## ordered Si<sub>0.5</sub>Sn<sub>0.25</sub>Ge<sub>0.25</sub>(110) surface (P4/mmm), thickness t = 8.2 Å
DFT (PBEsol) results
remark: doubtful
DOS near E<sub>F</sub> (about ±0.2 eV): 0.525 states/eV per atom

## ZrSeTe (P3m1)
LDA (VWN) results
calculated energy band gap: 0.0 eV

## ordered Hf<sub>0.25</sub>Zr<sub>0.75</sub>O<sub>2</sub> (Amm2)
DFT (PBEsol) results
average volume per atom: 11 A^3/atom

## AlBAs<sub>2</sub>(11-20) surface (R3m), thickness t = 3.7 Å
HSE06 hybrid DFT results
calculated energy band gap: 2.2 eV

## Hf<sub>3</sub>TaS<sub>3</sub>Se<sub>5</sub>, 2D slab
DFT-LDA results
remark: doubtful
DOS near E<sub>F</sub> (about ±0.4 eV): 0.261 states/eV per atom

## Sr<sub>2</sub>CuO<sub>4</sub> (I4/mmm)
PW91 results
remark: doubtful
DOS near E<sub>F</sub> (about ±0.4 eV): 0.457 states/eV per atom

## ordered WSe<sub>1.5</sub>Te<sub>0.5</sub> (Pmn2<sub>1</sub>), I<sub>Se</sub> (site 1 of 3), 16.7% I substitution
PBE+D3(BJ) results
cell length a: 3.346 Å
cell parameter along the b axis: 13.49 Å
c lattice constant: 5.761 Å
average of the 3 shortest interatomic distances from the doping site: 2.821 Å
relative variation of the volume per atom: 3.337 %

## ordered Zr<sub>0.5</sub>Ti<sub>0.5</sub>GeSi(110) surface (F222), thickness t = 8.8 Å
DFT (PBE) results
surface energy σ: 1.8 J/m^2

## Sb<sub>2</sub>STe<sub>2</sub> (R3m), 2D slab, number of layers: 2
DFT-LDA results
remark: doubtful
EA: 4.2 eV

## rutile TiO2 (P42/mnm), (100) surface, 11.6 Å film
r2SCAN+rVV10 results
valence band maximum below the vacuum level: 8.0 eV
experimental value: TiO2 (P42/mnm): ionisation energy = 8 eV ((110) face)

## InAlSb2 (P-4m2)
DFT-LDA results
Hill shear modulus: 26.99 GPa
Hill-averaged Young's modulus: 68.97 GPa
C<sub>11</sub>: 93.10 GPa
C<sub>12</sub>: 23.50 GPa
C<sub>13</sub>: 39.10 GPa
C<sub>33</sub>: 75.23 GPa

## ordered Si<sub>0.5</sub>Ge<sub>0.5</sub> (Imm2), neutral H<sub>i</sub>, 32-site supercell, μ_Ge at the Ge-rich limit
PET-OMat-S (machine-learned potential) results
ΔE<sub>f</sub>: 1.0 eV

## HfPtSi<sub>2</sub>(010) surface (Pmn2<sub>1</sub>), thickness t = 22.8 Å
r2SCAN meta-GGA results
remark: doubtful: it includes the strain energy of another functional's geometry
surface energy σ: 1.9 J/m^2

## NbNiSi (F-43m), Pt<sub>Ni</sub>, 1 out of 8
DFT (PBE) results
remark: doubtful: it includes the strain energy of another functional's geometry
substitutional energy: -0.2 eV

## AgSe(110) surface (F-43m), thickness t = 8.4 Å
DFT (PBE) results
WF: 5.7 eV

## wurtzite CdTe (P63mc), neutral Cd interstitial, 36-atom cell
HSE06@PBE results
calculated highest occupied to lowest unoccupied eigenvalue gap: 0.661 eV